Calculated properties

* HfGa (space group P-6m2): GGA-PBEsol (remark: doubtful: it includes the strain energy of another functional's geometry) formation energy per atom -0.3 eV atom⁻¹
* NiAs-type SnCu (space group P63/mmc): WC (remark: doubtful: it includes the strain energy of another functional's geometry) formation energy per atom 0.0 eV atom⁻¹
* NiPdGeSi (space group Pm): GGA-PBEsol formation energy per atom -0.5 eV atom⁻¹
* Bi3SbTe4Se2, sheet: GGA-PBE (remark: doubtful: it includes the strain energy of another functional's geometry) formation energy per atom -0.2 eV atom⁻¹
* BaSrO2 (space group P4/mmm): r²SCAN (remark: doubtful: it includes the strain energy of another functional's geometry) formation energy per atom -2.8 eV atom⁻¹
* orthorhombic Hf2Ni8AsP3 (space group No. 38): r²SCAN formation energy per atom -0.7 eV atom⁻¹
* monoclinic ordered Sb2Se0.75S2.25 (space group No. 6): r²SCAN (remark: doubtful: it includes the strain energy of another functional's geometry) formation energy per atom -0.3 eV atom⁻¹
* orthorhombic ordered PtGe0.5Si0.5 (space group No. 26): PET-MAD-S 1.6 (machine-learned potential) formation energy per atom -0.6 eV atom⁻¹
* MoTe2 (space group P21/m), sheet, 1 layer: r²SCAN (remark: doubtful: it includes the strain energy of another functional's geometry) formation energy per atom -0.3 eV atom⁻¹
* BiSb3Te3Se3, sheet: DFT-LDA (remark: doubtful: it includes the strain energy of another functional's geometry) formation energy per atom -0.1 eV atom⁻¹
* hexagonal ordered Sn1.5Ge1.5P4 (space group No. 174): GGA-PBEsol (remark: doubtful) formation energy per atom 0.1 eV atom⁻¹
* trigonal VMoN2 (space group No. 156): DFT-LDA (remark: doubtful: it includes the strain energy of another functional's geometry) formation energy per atom -1.2 eV atom⁻¹
* cubic Al4MgZnO8 (space group No. 216): GGA-PBE formation energy per atom -2.8 eV atom⁻¹
* BaSrZr2O6 (space group Fm-3m): r²SCAN formation energy per atom -3.6 eV atom⁻¹
* SnSiO4 (space group P2): SevenNet-l3i5 (machine-learned potential) formation energy per atom -2.0 eV atom⁻¹
* Ga4Al3P7 (space group R3m): GGA-PBE formation energy per atom -0.5 eV atom⁻¹
* monoclinic W3MoS4Se4 (space group No. 6): DFT-LDA (remark: doubtful: it includes the strain energy of another functional's geometry) formation energy per atom -0.8 eV atom⁻¹
* rhombohedral Bi2SSeTe (space group No. 160), two-dimensional (2D) nanosheet, 1 monolayer: PET-OMat-S+D3(BJ) (machine-learned potential) formation energy per atom -0.3 eV atom⁻¹
* rhombohedral YZrCl2 (space group No. 160): PBE+D3(BJ) formation energy per atom -1.4 eV atom⁻¹
* GaAl2 (space group I4/mmm): SCAN (remark: doubtful: it includes the strain energy of another functional's geometry) formation energy per atom 0.0 eV atom⁻¹
* TiMoSi4 (space group F222): DFT-LDA formation energy per atom -0.6 eV atom⁻¹
* orthorhombic Cd3SSeTe (space group No. 44): PET-MAD-S 1.6 (machine-learned potential) formation energy per atom -0.7 eV atom⁻¹
* α-cadmium sulfate: GGA-PBE formation energy per atom -1.3 eV atom⁻¹; vs experimental value: formation enthalpy -933.2 kJ/mol (powder, standard thermochemical table)
* orthorhombic In2AlAs2Sb (space group No. 44): r²SCAN formation energy per atom -0.4 eV atom⁻¹